Simulation summary

Within MACE-MPA-0 (machine-learned potential), B2 CoTi in Pm-3m is found to have a formation energy per atom of -0.39 eV per atom. In experiments on CoTi (Pm-3m), the formation enthalpy is -82.6 kJ/mol, or -0.428 eV/atom (298 K, direct synthesis calorimetry). OsSe2 (osmium diselenide) in Pnnm (in the FeSe2 lattice) was studied in GGA-PBEsol, where its calculated band-gap energy equals 0.44 eV. Within GGA-PBE, Ru2Cu2Al in I4/mmm is found to have an atomic volume of 13.1 Å³/atom. Within SevenNet-l3i5 (machine-learned potential), SiO2 (silica) in P6_222 is found to have a relative energy E_rel (reference: I-4m2 structure) of -17.84 meV atom⁻¹. Pt2Ni2GeSi3 in Pm (biaxially strained by -0.8% in the (001) plane) was studied in GGA-PBEsol, where its unit-cell edge length a equals 5.308 Å, its lattice constant b equals 3.477 Å, its cell parameter along the c axis equals 5.902 Å, its ρ_calc equals 10.13 g/cm³, its average nearest-neighbor distance ⟨d_NN⟩ equals 2.328 Å and its minimum first-shell coordination distance d_min of Pt equals 2.408 Å. Zn5C2Te in P-62m ((0001) biaxial strain, ε_∥ = -3%, ε_⊥ = 0) was studied in BLYP+D3, where its calculated lowest direct bandgap equals 0.721 eV. Hg2SeTe in R3m was studied in B3LYP (remark: doubtful: the k-mesh, or the interpolation on it, may be too coarse), where its calculated lowest direct bandgap equals 0.350 eV. Mg3Li2Au in P-3m1 (biaxially strained by -1.5% in the (10-10) plane) was studied in PET-OMat-S (machine-learned potential), where its E_strain equals 2.259 meV atom⁻¹ and its mean in-plane stress (negative in compression) equals -1.339 GPa. Hf5S6Se4 in P3m1 ((0001) biaxial strain, ε_∥ = +2%, ε_⊥ = 0) was studied in PBE+D3(BJ), where its E_strain equals 7.670 meV atom⁻¹ and its mean in-plane stress (negative in compression) equals 2.982 GPa. Janus SnSSe was studied in rev-vdW-DF2, where its calculated band-gap energy equals 0.51 eV. In experiments on SnSSe (alloy, P-3m1), the band gap is 1.59 eV (nanostructure, diffuse reflectance). Within GGA-PBE, SnZnO2 in P4/mmm (remark: without LO-TO splitting) is found to have an ω_max(Γ) of 159 cm-1. TaVSe5 in I4mm (at a pressure of 2 GPa) was studied in DFT-LDA, where its DOS near E_F (about ±0.2 eV) equals 0.635 states/eV per atom. TaSiCSn in Pmm2 was studied in r²SCAN, where its atomic volume equals 16.9 Å³/atom. Within PBE+D4, In6Al2N7As in Cm is found to have a DOS near E_F (about ±0.4 eV) of 0.059 states/eV per atom. Pb4AlRuTa2O12 in I4/mmm was studied in r²SCAN, where its atomic volume equals 12.6 Å³/atom. LaAlTe3 in P3m1 was studied in PBE+D3(BJ), where its atomic volume equals 34.7 Å³/atom. Zn2TiSiO6 in R3 was studied in MACE-MPA-0 (machine-learned potential), where its stiffness matrix element C44 equals 93.09 GPa. GaAl5N5P in P3m1 was studied in r²SCAN, where its DOS near E_F (about ±0.4 eV) equals 0.064 states/eV per atom. La2Zn17 in R-3m was studied in r²SCAN, where its DOS near E_F (about ±0.4 eV) equals 0.249 states/eV per atom. Within GGA-PBEsol, antiperovskite La3InN in Pm-3m is found to have an incompressibility of 75 GPa. Within PET-MAD-S 1.6 (machine-learned potential), Suzuki phase Li6MgF8 (biaxially strained by -2% in the (110) plane) is found to have an E_strain of 3.196 meV atom⁻¹ and a mean in-plane stress (negative in compression) of -2.937 GPa. CsSrCl3 in Cm (+0.75% uniaxial strain along [100]) was studied in GGA-PBEsol, where its average lateral strain equals -0.270 %. Within DFT-LDA, CuHg3 in I4/mmm is found to have a DOS near E_F (about ±0.2 eV) of 0.318 states/eV per atom and a Fermi-surface average of v_F of 10.32 10⁵ m/s. VWSSe3 in P3m1 (biaxially strained by +3% in the (0001) plane) was studied in PBE+D3(BJ), where its unit-cell edge length a equals 3.344 Å, its cell parameter along the c axis equals 12.28 Å, its ρ_calc equals 7.035 g/cm³, its average nearest-neighbor distance ⟨d_NN⟩ equals 2.487 Å, its minimum first-shell coordination distance d_min of S equals 2.439 Å and its first-shell S bond distance (max.) equals 2.439 Å.